Calculated properties

crystal & space group & system & functional & volume [Å³/atom] & observed \\
\hline
HfTaCP & No. 160 & - & DFT (r2SCAN) & 14.1 & - \\
Al4(P2S6)3 & C2 & - & HSE06+D3 & 19.5 & - \\
thallium bismuth telluride & No. 227 & - & r2SCAN+rVV10 & 34.5 & - \\
sodium bismuthate & No. 161 & - & hybrid DFT (HSE06) & 13.0 & NaBiO3 (R-3): volume 14.30 Å³/atom (diffraction) \\
lead yttrium manganese telluride (PbYMn$_2$Te$_8$) & No. 99 & - & r2SCAN+rVV10 & 31.6 & - \\
WTeSe & No. 160 & - & r2SCAN+rVV10 & 23.1 & - \\
potassium oxide (K$_3$O) & No. 167 & - & DFT (r2SCAN) & 48.3 & - \\
Sc-Ag compound ScAg$_3$ & No. 139 & - & DFT (r2SCAN) & 18.1 & - \\
Ti-Ga compound TiGa$_3$ & No. 139 & - & DFT (r2SCAN) & 15.3 & - \\
Cs4Al2O4(O2) & P2/m & - & DFT (r2SCAN) & 21.3 & - \\
BHS & No. 58 & - & HSE06+D3 & 11.3 & - \\
sodium zinc tin sulfide (Na$_2$ZnSnS$_4$) & No. 7 & - & r2SCAN+rVV10 & 24.3 & - \\
ditantalum boride & No. 87 & - & DFT (r2SCAN) & 13.6 & Ta2B (I4/mcm): volume 13.56 Å³/atom (diffraction) \\
Dy-Ir-Ag compound Dy$_2$IrAg & No. 11 & nonmagnetic calculation & DFT (r2SCAN) & 22.4 & - \\
MgVRu2 & Fm-3m & - & DFT (r2SCAN) & 13.8 & - \\
titanium niobium carbide (TiNb$_2$C$_3$) & No. 71 & - & DFT (r2SCAN) & 10.9 & - \\
Nb3B2C2 & R-3m & - & rev-vdW-DF2 & 10.3 & - \\
mercury cadmium oxide (Hg$_3$CdO$_4$) & No. 215 & - & DFT (r2SCAN) & 17.5 & - \\
SnGeO$_4$ & No. 65 & nonmagnetic calculation & r2SCAN+U & 10.7 & - \\
Hg2Ni3O8 & C2/m & - & r2SCAN+U & 11.1 & - \\
B2 NiAl & Pm-3m & - & DFT (r2SCAN) & 11.7 & volume 11.96 Å³/atom (diffraction) \\
rhenium monocarbide & No. 221 & - & DFT (r2SCAN) & 11.6 & - \\
CsPt9AgGeAs2 & Amm2 & - & DFT (r2SCAN) & 18.9 & - \\
Ga2GeTe & Pmn21 & - & r2SCAN+rVV10 & 26.2 & - \\
tungsten technetium germanide (W$_2$Tc$_5$Ge$_2$) & No. 107 & - & DFT (r2SCAN) & 14.6 & - \\
ScSiSe3 & R-3 & - & r2SCAN+rVV10 & 24.3 & - \\
Tl$_4$(TeO$_3$)$_3$ & No. 144 & - & DFT (r2SCAN) & 20.0 & - \\
LiCu$_5$HfWTe$_8$ & No. 44 & - & hybrid DFT (HSE06) & 28.4 & - \\
Be$_{12}$Si$_8$BAsO$_{24}$ & No. 215 & - & DFT (r2SCAN) & 9.5 & - \\
magnesium platinum germanide (Mg$_3$Pt$_3$Ge$_4$) & No. 229 & - & DFT (r2SCAN) & 17.9 & - \\
Al$_4$As$_2$S$_3$ & No. 33 & - & r2SCAN+rVV10 & 22.4 & - \\
ZnSc8Hf6N15 & R3m & - & DFT (r2SCAN) & 11.5 & - \\